First-principles data

## MoNSb (P4/nmm)
DFT-LDA results
calculated band gap: 0.00 eV

## wurtzite GeSi (P63mc)
GW (G0W0@PBEsol) results
calculated band gap: 0.89 eV
experimental value: Si0.5Ge0.5 (alloy, amorphous): optical gap 1.45 eV (film, hydrogenated a-Si,Ge:H, about 50 at.% Ge, glow discharge, Tauc plot)

## zinc-blende ZnSe (F-43m), +3.6% biaxial strain in the (001) plane, other dimensions held
PBEsol0 results
calculated band gap: 2.30 eV
experimental value: unstrained ZnSe (cubic, F-43m): band gap 2.8 eV

## Ba3O9Sn2Zr (P4/mmm), at 2 GPa
DFT-LDA results
calculated band gap: 1.34 eV

## 10H-SZn (P63mc)
r²SCAN+D3(BJ)-ATM results
calculated band gap: 2.77 eV
experimental value: SZn (phase not stated): band gap 3.67 eV (direct)

## Cd8Se3Te5 (Pm), -2.4% uniaxial strain along [010]
HSE03 results
calculated band gap: 0.85 eV

## Al3InN4 (Pm-3m), at 6 GPa
r²SCAN results
calculated band gap: 2.87 eV

## MoSSe (P-3m1), +4.5% uniaxial strain along [0001]
PBE0 results
calculated band gap: 2.06 eV
experimental value: MoSSe (Janus 1H monolayer, P3m1): optical gap 1.75 eV (monolayer, 77 K, photoluminescence)

## tetragonal BaO3Ti (P4mm), +2.4% uniaxial strain along [001], other dimensions held
r²SCAN results
calculated band gap: 2.12 eV
experimental value: BaO3Ti (P4mm): band gap 3.3 eV (n-type)

## Ge2SrZn2 (I4/mmm)
revPBE results
calculated band gap: 0.00 eV
experimental value: band gap 0 eV (metallic, no gap)

## BiGeSbTe4 (C2/m), +2% biaxial strain in the (001) plane
GGA-PBEsol results
calculated band gap: 0.00 eV
experimental value: unstrained BiGeSbTe4 (trigonal, R-3m): band gap 0.2 eV

## MoO5W (Pmc21)
HSEsol results
calculated band gap: 0.00 eV

## PtAu (Imma)
RPBE results
calculated band gap: 0.00 eV
experimental value: Au0.5Pt0.5 (alloy): band gap 0 eV (metallic, no gap)

## FeMnPt2 (I-4m2), -1.5% uniaxial strain along [001]
LDA (VWN) results
calculated band gap: 0.00 eV

## CdLi2O4Si (C2/m), +1.2% biaxial strain in the (001) plane
HSE06@PBE results
calculated band gap: 3.98 eV

## HgMgSe4Zn2 (Pmm2), +1% biaxial strain in the (001) plane
HSE06@PBE results
calculated band gap: 1.52 eV